Crystal  Space group  Case  Method  Remark  Result  experiment
LaPtGe  Fdd2  -  optB86b-vdW  -  calculated electronic band gap 0.00 eV  LaPtGe (I41md): band gap 0 eV (a metal, no gap)
K₂MgGeSe₄  I4̄2m  +1.2% biaxial strain in the (110) plane  PBEsol  without LO-TO splitting  ω_max(Γ) 299 cm-1  -
CdZn₂STe₂  I4̄m2  -  MACE-MPA-0 (machine-learned potential)  -  single-crystal elastic constant C44 22.68 GPa; polycrystalline Poisson's ratio ν (Hill average) 0.328; polycrystalline P-wave velocity 3.639 km/s; polycrystalline transverse sound velocity 1.840 km/s; θ_D from the mean sound velocity 200.9 K  -
Fe5Al4Si  P4/mmm  -  PBEsol  -  single-crystal elastic constant C13 144.7 GPa; single-crystal elastic constant C33 305.8 GPa; single-crystal elastic constant C44 154.4 GPa; maximum atom-resolved spin moment 0.765 μB; polycrystalline Poisson's ratio ν (Hill average) 0.253; polycrystalline P-wave velocity 7.667 km/s  -